MgZn3SeTe3 (R3m) by B1WC → computed band gap 2.31 eV
MgV2O5 (Cmcm), +2.4% uniaxial strain along [001] by HSE06 → computed band gap 3.43 eV
Ta2Mo8AlNi (P-1) by r2SCAN → computed band gap 0.00 eV
LaNi2O4 (I41/a) by HSE06 → computed band gap 0.00 eV
N3Cl (Cmc21), at 2 GPa by DD-r2SCANH → computed band gap 5.25 eV
Pd2Cu13 (P-1), -1.5% biaxial strain in the (001) plane by HSE06 → computed band gap 0.00 eV
LaTaO4 (Pbca), -1.2% (001) biaxial strain by rev-vdW-DF2 → computed band gap 2.69 eV
CuCl2, sheet by HSE03 → computed band gap 2.19 eV
NaAgSe (Cmme) by WC → computed band gap 1.81 eV
Mo2Co3Al (P4/mmm) by r2SCAN → computed band gap 0.00 eV
InMn2Rh3 (P4/mmm), -0.8% uniaxial strain along [001] by LAK → computed band gap 0.00 eV
beta-MoSi2 (P6222) by mTASK → computed band gap 0.24 eV
Ta3SBr7 (Cm), uniaxial [010] strain of +3%, laterally clamped by HSE12 → computed band gap 1.87 eV
D022 NbAl3 by LDA → computed band gap 0.00 eV; vs experiment: NbAl3 (phase not stated): band gap = 0 eV (metallic, no gap)
Ti2Ir2In (P4/mbm) by LDA → computed band gap 0.00 eV
NaCuSe (Cmme) by TM → computed band gap 1.85 eV
YScTaNbO8 (P2), uniaxial strain ε = +3% along [100] by LDA → computed band gap 3.52 eV
CdHgZn6Te8 (Cm), uniaxial strain ε = +3% along [010] by HSE06 → computed band gap 1.42 eV
Cu3AsS4 (P-43m), uniaxial strain ε = +3% along [001] by HSE06 → computed band gap 0.00 eV; vs experiment: unstrained Cu3AsS4 (phase not stated): band gap = 1.24 eV (298 K)
La2BiTe (Cmme), +0.75% (001) biaxial strain by BEEF-vdW → computed band gap 0.00 eV
GaSiTe3 (C2/m) by r2SCAN+D3(BJ) → computed band gap 0.42 eV
ZrS3 (P21/m), uniaxial strain ε = -1.5% along [001] by HSE06+D3 → computed band gap 1.99 eV; vs experiment: unstrained ZrS3 (P21/m): band gap = 2.0 eV (roughly, at an unstated temperature)
Al7P6Sb (R3m) by PBEsol → computed band gap 0.00 eV
SrZnBiF (P4/nmm), +0.5% (001) biaxial strain by PBEsol → computed band gap 0.00 eV